Simulation summary

1. joséite-A (Bi₄TeS₂): r2SCAN+D4 cell volume per atom 31 Å3/atom
2. Ga8Sb7As (F-43m): r2SCAN+rVV10 cell volume per atom 28 Å3/atom
3. CaTi₅O₁₁ (P2₁/c, #14): r²SCAN cell volume per atom 12 Å3/atom
4. Na6MgTi3Si2O8(PO4)4 (P1): r2SCAN+rVV10 cell volume per atom 12 Å3/atom
5. Kurrol's salt (NaPO3) (P21/c): r2SCAN+rVV10 cell volume per atom 13 Å3/atom; vs measured: volume 13.00 Å³/atom (diffraction)
6. Cd8Al8Sb7PTe8 (P1): HSEsol cell volume per atom 30 Å3/atom
7. Hg2ZnTe3 (Cc): HSE06+D3 cell volume per atom 31 Å3/atom
8. NiV₂Te₂O₁₀ (P1̄, #2): r2SCAN+U cell volume per atom 12 Å3/atom; vs measured: volume 11.92 Å³/atom (293 K, diffraction)
9. Cu₆MoO₈ (Pm3̄, #200): r²SCAN cell volume per atom 11 Å3/atom
10. Ba3TaAs3O (Pnma): r2SCAN+rVV10 cell volume per atom 32 Å3/atom
11. PrPt5 (P6/mmm): r²SCAN cell volume per atom 19 Å3/atom; vs measured: volume 18.10 Å³/atom (diffraction)
12. YMoNF (Pnma), no spin: r²SCAN cell volume per atom 16 Å3/atom
13. YRh₃B₂ (P6/mmm, #191): r2SCAN+rVV10 cell volume per atom 13 Å3/atom
14. Ba₂HfO₄ (I4/mmm, #139): r²SCAN cell volume per atom 17 Å3/atom
15. Ra2NiScPO3 (P4/nmm): r²SCAN cell volume per atom 18 Å3/atom
16. distorted inverse spinel LiCuVO₄: r²SCAN cell volume per atom 10 Å3/atom; vs measured: volume 10.29 Å³/atom (diffraction)